| Compound | Symmetry | Case | lab value | Functional | V/N [A^3/atom] |
|---|---|---|---|---|---|
| Al₂InGa₃As₆ | P31m | - | - | DFT (PBEsol) | 23.5 |
| R8 Ge | - | - | Ge (Fd-3m): volume 22.64 Å³/atom (298 K, diffraction) | MACE-MPA-0 (machine-learned potential) | 21.6 |
| Cu₄S₃Se | P3m1 | - | - | DFT-LDA | 17.2 |
| NaAgClBr | R3m | +2% biaxial strain in the (0001) plane | - | PBE+D3 | 24.1 |
| Hf₂TiMoN₄ | P4mm | - | - | r2SCAN meta-GGA | 10.8 |
| NaCl-type ScSb | - | - | volume 25.05 Å³/atom (diffraction) | DFT (PBE) | 25.6 |
| Ba₂BiTaS₆ | Fm3̄m | - | - | DFT (PBE) | 27.0 |
| GeSb₂S₂Te₂ | R3m | at 2 GPa | - | DFT-LDA | 24.0 |
| 15R-ZnS | R3m | -2.4% uniaxial strain along [11-20] | unstrained ZnS (15-layer polytype, R3m): volume 19.85 Å³/atom (diffraction) | DFT (PBE) | 20.5 |
| TaNb₅N₆ | P6̄2m | +0.8% biaxial strain in the (0001) plane | - | DFT (PBEsol) | 10.5 |
| AgLi | P4/mmm | - | AgLi (Pm-3m): volume 15.90 Å³/atom (diffraction) | r2SCAN meta-GGA | 15.6 |
| SiGe | P3̄m1 | -1.2% biaxial strain in the (0001) plane | - | GFN1-xTB (tight binding) | 22.7 |
| Fe₃Mn₆GeSi₂ | P3̄m1 | -1.5% biaxial strain in the (0001) plane | - | DFT (PBEsol) | 10.5 |
| Sc2TaNbAg4 | Pmm2 | - | - | DFT (PBEsol) | 17.7 |
| Hg₄SSeTe₂ | Pm | at 1.5 GPa | - | DFT (PBE) | 31.6 |
| Mg₂PtO₄ | Imma | -0.75% uniaxial strain along [001] | - | DFT-LDA | 10.7 |
| W₂MoN₃ | Amm2 | +2% biaxial strain in the (001) plane | - | MACE-MPA-0 (machine-learned potential) | 10.1 |
| Nb3MoO8 | C222 | +1.5% uniaxial strain along [001] | - | DFT (PBEsol) | 11.5 |
| Cd₂NiGaO₅ | Ima2 | - | - | PBE+U | 12.2 |
| La₂BiAlO₆ | C2/m | - | - | r2SCAN meta-GGA | 13.7 |
| Th₂AlAu₃ | P6̄m2 | - | - | r2SCAN meta-GGA | 22.8 |
| Cu₇Al | R3̄m | - | - | GFN1-xTB (tight binding) | 14.8 |
| SnSiO₄ | Pmmm | at 5 GPa | - | PBE+D3(BJ) | 10.1 |
| C15 NaPt₂ | Fd3̄m | - | volume 17.45 Å³/atom (diffraction) | PET-OMat-S (machine-learned potential) | 18.1 |
| TiV₂NbO₈ | C2/m | +0.8% biaxial strain in the (010) plane | - | DFT (PBE) | 10.9 |
| Hg₃ZnCdSeTe₄ | Cm | +1.6% biaxial strain in the (010) plane | - | AM05 | 33.3 |
| Al₆P₅As | P3m1 | +1% biaxial strain in the (0001) plane | - | DFT (PBEsol) | 21.2 |
| Ti₃W₂VN₆ | Amm2 | - | - | rev-vdW-DF2 | 9.5 |
| InAl3P4 | R3m | +1.5% biaxial strain in the (10-10) plane | - | DFT (PBE) | 22.6 |
| Ge₂N₂O | Cmc2₁ | - | volume 13.68 Å³/atom (diffraction) | DFT (PBE) | 14.4 |
| Na₂HgFeF₇ | Ima2 | - | - | PBE+U | 15.5 |
| ZrTiCu2 | Cm | -0.5% uniaxial strain along [001] | - | DFT (PBEsol) | 15.3 |